DFT results

Compound & Space group & Case & Functional & V/N [A^3/atom] & experimental value \\
\hline
ferroelectric NbLiO$_{3}$ & - & - & r2SCAN & 11 & volume = 10.63 Å³/atom (293 K, diffraction) \\
orthorhombic MnCsF$_{5}$ & Pmc2$_{1}$ & - & PBE+U & 18 & - \\
theta-Al$_{2}$O$_{3}$ & C2/m & under uniaxial strain of -0.5% in the [010] direction & PBEsol & 9 & unstrained Al2O3 (C2/m): volume = 9.37 Å³/atom (diffraction) \\
tetragonal ordered Mg$_{0.5}$Zn$_{0.5}$Se & P4/mmm & - & PBE & 20 & - \\
trigonal HgTe & P3$_{2}$21 & 0.5 GPa & PBEsol & 30 & HgTe (F-43m) at ambient pressure: volume = 34.01 Å³/atom (diffraction) \\
orthorhombic ordered Na$_{0.75}$Rb$_{0.25}$F & Cmmm & - & PET-MAD-S 1.6 (machine-learned potential) & 15 & - \\
cubic SnNiCuPd & F-43m & - & PBE & 15 & - \\
hexagonal WZrHfC & P-6m2 & - & MACE-MPA-0 (machine-learned potential) & 16 & - \\
GeBiSbTe4 & C2/m, no. 12 & -2% biaxial strain in the (001) plane & PET-OMat-S (machine-learned potential) & 31 & - \\
R-Nb2O5 & C2/m & +1.5% uniaxial strain along [010] & PBE & 14 & unstrained Nb2O5 (C2/m): volume = 14.64 Å³/atom (diffraction) \\
Sb4S3Se3 & Pmc21 & +2.4% uniaxial strain along [001] & PBE+D3(BJ) & 25 & - \\
rhombohedral ordered Hg$_{0.5}$Zn$_{0.5}$Te & R-3m & - & PBEsol & 25 & - \\
rhombohedral Ag$_{3}$AsSe$_{3}$ & R3c & - & SevenNet-l3i5+D3(BJ) (machine-learned potential) & 22 & volume = 23.06 Å³/atom (diffraction) \\
tetragonal ordered Zr$_{0.5}$Ti$_{0.5}$S$_{2}$ & P-4m2 & - & PBEsol & 19 & - \\
orthorhombic ordered GaAs$_{0.2}$Sb$_{0.8}$ & Imm2 & under uniaxial strain of -1.5% in the [100] direction & PBE & 28 & - \\
tetragonal RbGeBr$_{2}$I & P4/mmm & 2 GPa & PBE & 34 & - \\
rhombohedral Sb & R-3m & - & PBEsol & 30 & volume = 29.99 Å³/atom (78 K, diffraction) \\
SiC & P3m1 & - & optB88-vdW & 12 & SiC (51-layer polytype, R3m): volume = 10.34 Å³/atom (diffraction) \\
rhombohedral NiCo$_{3}$Si$_{4}$ & R3 & - & PBEsol & 11 & - \\
trigonal GaIn$_{3}$Cu$_{4}$O$_{8}$ & P-3m1 & - & MACE-MPA-0 (machine-learned potential) & 14 & - \\
Heusler AuCuZn2 & Fm-3m & - & MACE-MPA-0 (machine-learned potential) & 15 & volume = 14.26 Å³/atom (diffraction) \\
orthorhombic SnGe$_{2}$Te$_{3}$ & Immm & - & PBE & 29 & - \\
rhombohedral Sn$_{2}$CdMgO$_{6}$ & R3 & ε$_{biax}$ = -1.5% in the (11-20) plane & PBE & 12 & - \\
cubic InCa$_{3}$ & Fm-3m & ε$_{biax}$ = +2% in the (001) plane & WC & 32 & - \\